DFT results

Compound  Space group  Case  experiment  Functional  Remark  Result
CdZn4S4Te  R3m  -  -  r²SCAN  without LO-TO splitting  maximum zone-center phonon frequency (no LO-TO splitting) 339 cm^-1
Ta2WN3  P-62c  -  -  GGA-PBEsol  -  atomic volume 11 Å³/atom
SrHN  I4mm  -  -  PBEsol+D3(BJ)  -  orientationally averaged electronic relative permittivity εr,∞ 4.663; static refractive index n(0) averaged over directions 2.159; extraordinary minus ordinary refractive index -0.114
Zr2MoN  Immm  -  -  mBEEF  -  E_f -0.7 eV per atom
MgSc3O  Pmmm  -  -  HSE06  -  computed band-gap energy 0.0 eV
GaAlN2  P3m1  at 6 GPa  -  GLLB-SC  -  electron effective mass 0.26 mₑ
AgPS3  Immm  -  -  r²SCAN  -  lowest optical phonon frequency at Γ (imaginary shown as negative) -109.2 cm^-1; orientationally averaged electronic relative permittivity εr,∞ 4.841; static refractive index n(0) averaged over directions 2.200
W3MoN4  P-6m2  -  -  GGA-PBEsol  without LO-TO splitting  maximum zone-center phonon frequency (no LO-TO splitting) 586 cm^-1
SrAgO2  P4/mmm  +1.6% uniaxial strain along [001]  -  HSE06  -  density of states N(E) averaged over approximately EF ± 0.2 eV 0.124 states/eV per atom; strain energy Es 1.543 meV per atom; uniaxial stress (+ tensile, − compressive) 2.123 GPa
Cr3N2  R-3m  -2.4% uniaxial strain along [1-100], other dimensions held  -  GGA-PBEsol  -  density of states N(E) averaged over approximately EF ± 0.2 eV 0.714 states/eV per atom; strain energy Es 9.542 meV per atom; uniaxial stress (+ tensile, − compressive) -15.54 GPa
InGaN2  P3m1  -3% uniaxial strain along [0001], other dimensions held  In0.5Ga0.5N (alloy, wurtzite, P63mc): band gap = 1.75 eV (film, 295 K, optical absorption)  GW (G0W0 from PBEsol)  -  computed smallest valence-to-conduction band gap at the same k-point 1.342 eV
Ga3Sb3Te4Se2  P-1  -  -  GGA-PBEsol  -  E_f -0.2 eV per atom
AuAlSe2  P-4m2  -  -  LDA  -  E_f -0.3 eV per atom
CaCuAl  P4/nmm  -  -  GGA-PBEsol  -  bulk resistivity at room temperature 10 μΩ-cm
TiW2RuN2  Imm2  -  -  r²SCAN  -  density of states N(E) averaged over approximately EF ± 0.2 eV 0.380 states/eV per atom; isotropically averaged Drude plasma energy 2.558 eV; product of resistivity and electron mean free path, averaged over directions 25.64 10⁻¹⁶ Ω m²
L21 TiRu2Ge  -  -  -  LDA  -  atomic volume 13 Å³/atom